{"formula": "Pb2SBr2", "sg": "No. 166", "xc": "rVV10", "remark": "without LO-TO splitting", "highest phonon wavenumber at q = 0 (without LO–TO splitting) [1/cm]": 206}
{"formula": "post-perovskite MgGeO3", "sg": "No. 63", "measured": "MgGeO3 (R-3): highest zone-centre phonon = 722 cm⁻¹ (powder, Raman and infrared spectroscopy)", "xc": "PET-OMAD-S (machine-learned potential)", "remark": "without LO-TO splitting", "highest phonon wavenumber at q = 0 (without LO–TO splitting) [1/cm]": 722}
{"formula": "HfS", "sg": "No. 109", "xc": "optB86b-vdW", "remark": "without LO-TO splitting", "highest phonon wavenumber at q = 0 (without LO–TO splitting) [1/cm]": 358}
{"formula": "AuF", "sg": "No. 141", "xc": "DFT-PBEsol", "remark": "without LO-TO splitting", "highest phonon wavenumber at q = 0 (without LO–TO splitting) [1/cm]": 440}